Formula	Symmetry	System	experimental value	Functional	Remark	Computed E$_g$ [eV]
Sc$_2$MoC$_2$	C2/c	-	-	r2SCAN meta-GGA	-	0.00
3R-ScCuO$_2$	-	+0.5% (11$\bar{2}$0) biaxial strain	unstrained ScCuO2 (3-layer polytype, R-3m): optical gap 3.88 eV (powder, UV-vis absorption spectra)	DFT (PBEsol)	-	2.16
Ca$_3$ZnAl$_3$Cd$_2$	P$\bar{6}$2m	-	-	optB88-vdW	-	0.00
V$_2$B$_3$	Cmcm	+3% [100] uniaxial strain, lateral dimensions fixed	-	HSE06 hybrid DFT	-	0.00
LiLa2CuO2S2	P-4m2	-0.8% biaxial strain in the (100) plane	-	r²SCAN+D4	-	2.40
SrNiBr$_6$	R$\bar{3}$m	-	-	DFT-LDA	doubtful: it relaxed to a cell whose proportions differ from the given one's by over 8%	0.00
Sn$_2$Ge$_2$S$_3$Se	Cm	+1% (001) biaxial strain	-	TASK	-	0.34
Pb$_4$CdS$_3$Se$_2$	R3m	-	-	HSE03+SOC	-	0.65
Ag2InGaTeSe3	P1	-	-	GW (G₀W₀@HSE06)	-	1.26
Hg3CdSe2Te2	Pmm2	on the lattice of Hg3ZnSe2Te2	-	HSE06 hybrid DFT	-	0.30
In$_4$GaP$_3$As$_2$	R3m	-	-	HSE06 hybrid DFT	-	0.67
WMo2	P-1	-1.5% biaxial strain in the (010) plane	-	DFT (PBEsol)	-	0.00
D022 VPd$_3$	I4/mmm	+1% (001) biaxial strain	-	DFT (PBEsol)	-	0.00
Mg2HfTiO6	R3	+1.5% uniaxial strain along [0001], other dimensions held	-	HSE06 hybrid DFT	-	5.32
KRhSe$_2$	R3m	-	-	HSE06 hybrid DFT	-	1.77
PtS	P42/mmc	+1.5% shear strain between [110] and [001]	unstrained PtS (P42/mmc): band gap 0.64 eV (thermal gap)	revPBE0	-	2.39
LiScSn$_2$O$_6$	R3	uniaxially strained by +1.2% along [0001]	-	r2SCAN meta-GGA	-	3.31
Cs$_2$HgGeSe$_4$	I$\bar{4}$2m	-	-	optB88-vdW	-	1.65
Al6PAs4Sb	P3m1	on the lattice of Ga6PAs4Sb	-	HISS	-	1.42
BaCa$_2$Y	P4/mmm	-	-	DFT-LDA	-	0.00
Ru$_5$Al	P$\bar{6}$2m	at the lattice parameters of Cu$_5$Al	-	HSE06 hybrid DFT	-	0.00
LiSnP	R$\bar{3}$m	at the lattice parameters of LiSnAs	-	HSE06 hybrid DFT	-	0.20
Ga$_5$Sb$_3$Se$_3$	Pmm2	-	-	HSE06 hybrid DFT	-	0.82
CaSnF$_6$	P312	at 4 GPa	-	HSE06 hybrid DFT	-	8.10
BaSrMgAs$_2$	Cmc2$_1$	-	-	HSE06 hybrid DFT	-	1.57
GaAl$_2$PSb$_2$	P3m1	+3.6% (0001) biaxial strain	-	DFT-LDA	-	0.00
IrSiS	P2$_1$/c	-	-	r²SCAN+rVV10	-	1.31
HfZrS$_2$Se$_2$	C2/m	-	-	rVV10	-	0.41
CsKS2	Imm2	-	-	M05-2X	-	4.88
germanium monosulfide	P4/nmm	-	GeS (orthorhombic distorted rocksalt, Pnma): band gap 1.7 eV	optB88-vdW	-	0.76
YScInN$_3$	Imm2	-1.5% (001) biaxial strain, out-of-plane dimension fixed	-	WC	-	1.07
BaCa$_3$Sn$_8$	R32	-	-	TASK	-	0.00